IrRu<sub>5</sub> (R32, rhombohedral), [11-20] axis strained uniaxially by -1% by PBEsol -> mean density of states in a window of roughly ±0.2 eV centred on E<sub>F</sub> 0.815 states/eV per atom, strain-induced change in total energy 2.301 meV atom⁻¹, uniaxial stress (tension positive) -5.500 GPa
Ba<sub>2</sub>O<sub>6</sub>TiZr (Pmm2, orthorhombic) by HSE06 -> theoretical lowest direct bandgap 4.270 eV
elemental iron (Fe) (Fm-3m, cubic) by SCAN (remark: doubtful) -> mean density of states in a window of roughly ±0.2 eV centred on E<sub>F</sub> 1.551 states/eV per atom, mean Fermi speed 3.830 10⁵ m/s, Hill shear modulus 193.2 GPa, Young's modulus (Voigt–Reuss–Hill average) 488.6 GPa, c<sub>11</sub> 488.9 GPa, c<sub>12</sub> 273.8 GPa [lab value: Fe (Im-3m): shear modulus = 83 GPa (298 K), Young's modulus = 211 GPa (electrolytic iron)]
diamond cubic Si (Fd-3m) by GW (G0W0@PBE) -> theoretical E<sub>gap</sub> 1.09 eV [lab value: band gap = 1.1 eV (diamond cubic)]
BaIr<sub>6</sub>Si<sub>4</sub>Zr (P6/mmm, hexagonal) by PET-OMat-S (machine-learned potential) (remark: without LO-TO splitting) -> highest Γ-point phonon frequency 490 1/cm
Ag<sub>6</sub>CTe (P-6m2, hexagonal) by PBE -> enthalpy of formation 0.67 eV/atom
CuN<sub>2</sub>TlZr (P-4m2, tetragonal) by PBEsol -> enthalpy of formation -0.35 eV/atom
Cs<sub>3</sub>F<sub>9</sub>Fe<sub>2</sub>Zn (P6<sub>3</sub>/mmc, hexagonal) by PBE+U -> magnetization M 0.00 μB per atom
HfO<sub>8</sub>SiTi<sub>2</sub> (Pmmm, orthorhombic), under an applied pressure of 2.5 GPa by PBE -> theoretical E<sub>gap</sub> 1.25 eV
Ge<sub>2</sub>Te<sub>5</sub>V<sub>2</sub> (P-3m1, trigonal), P-3m1 ordering, 29% unlike pairs by vdW-DF-C09 (remark: doubtful) -> mean density of states in a window of roughly ±0.4 eV centred on E<sub>F</sub> 0.704 states/eV per atom, spin polarisation near the Fermi level 92.58 %
InPbTe<sub>2</sub> (P4/mmm, tetragonal) by r2SCAN -> mean density of states in a window of roughly ±0.2 eV centred on E<sub>F</sub> 0.378 states/eV per atom, mean Fermi speed 5.791 10⁵ m/s
InSbTe<sub>3</sub> (Immm, orthorhombic) by SevenNet-l3i5 (machine-learned potential) -> average volume per atom 32.2 Å^3/atom
antifluorite dilithium sulfide (Fm-3m, cubic), +1.2% biaxial strain parallel to (110) by PBE -> static dielectric constant 8.0
Co<sub>6</sub>TaW (P-6m2, hexagonal), +1.5% biaxial strain parallel to (11-20) by r2SCAN -> mean density of states in a window of roughly ±0.2 eV centred on E<sub>F</sub> 0.927 states/eV per atom
Cs2BaPbCl6 (P4/mmm), at 6 GPa by PBE -> cell parameter a 5.521 Å, c lattice constant 11.02 Å, ρ<sub>calc</sub> 4.068 g/cm^3, average nearest-neighbour interatomic distance 2.953 Å, shortest Pb–neighbor distance in the first coordination shell 2.685 Å, largest Pb–ligand distance in the first coordination shell 2.761 Å
cubic diamond (carbon), (001) biaxial strain, ε<sub>∥</sub> = +2%, ε<sub>⊥</sub> = 0 by LDA (remark: without LO-TO splitting) -> highest Γ-point phonon frequency 1292 1/cm [lab value: unstrained C (diamond, Fd-3m): highest zone-centre phonon = 1332.3 cm⁻¹ (triply degenerate, only first-order mode, Raman)]